Within r²SCAN, CuScS₂ [P3m1] is found to have an E_form of -1.49 eV/atom.

Within r²SCAN, Rh₇Ir₂ [P3̄1m] is found to have an E_form of -0.02 eV/atom.

Within r²SCAN, Co₃Ni [Pm3̄m] is found to have an E_form of -0.01 eV/atom.

Within r²SCAN, V2GaC [P63/mmc] is found to have an E_form of -0.59 eV/atom.

BaMg₃Ge₂ [C2/m] was studied in r²SCAN, where its E_form equals -0.46 eV/atom.

ZrNbTe₄ [C2/m] was studied in r²SCAN+rVV10, where its E_form equals -0.75 eV/atom.

Within r²SCAN, ZrSi2-type HfGe₂ is found to have an E_form of -0.48 eV/atom.

BiSiTe₃ [R3̄] (spin polarization neglected) was studied in r²SCAN+D4, where its E_form equals -0.23 eV/atom.

Within r²SCAN+rVV10, Dy₃FeGe₃ [C2/m] is found to have an E_form of -0.83 eV/atom.

LiSnSe₂ [P1̄] was studied in r²SCAN, where its E_form equals -0.74 eV/atom.

NbWNi6 [P4/mmm] was studied in r²SCAN, where its E_form equals -0.16 eV/atom.

MnNi₁₂Sb₃ [P4/mmm] was studied in r²SCAN, where its E_form equals -0.12 eV/atom.

Within r²SCAN, HfPtZn₂ [F4̄3m] is found to have an E_form of -0.61 eV/atom.

Ti2CN [R-3m] was studied in r²SCAN, where its E_form equals -1.50 eV/atom.

CaSnF4 [P4/mmm] was studied in r²SCAN, where its E_form equals -3.24 eV/atom.

AgAlTe₂ [I4̄2d] was studied in r²SCAN, where its E_form equals -0.44 eV/atom.

Ti₂NbB₄ [Imm2] was studied in r²SCAN, where its E_form equals -0.98 eV/atom.

Within r²SCAN, AuCu3-type LuGa₃ is found to have an E_form of -0.50 eV/atom. In the lab, LuGa3 (Pm-3m) shows a formation enthalpy of -209 kJ/mol (high-temperature direct synthesis calorimetry).

Within r²SCAN, HgNi₂S₃ [P3̄m1] is found to have an E_form of -0.40 eV/atom.

monoclinic AlNbO₄ [C2/m] was studied in r²SCAN, where its E_form equals -3.09 eV/atom.

Within r²SCAN, HfTiN₂ [R3̄m] is found to have an E_form of -1.89 eV/atom.

Within r²SCAN+rVV10, ThTe [Pm-3m] is found to have an E_form of -1.28 eV/atom.

Y₂MnC₄ [Ibam] was studied in r²SCAN, where its E_form equals -0.36 eV/atom.

Within r²SCAN, BaZnOS [Cmcm] is found to have an E_form of -2.05 eV/atom.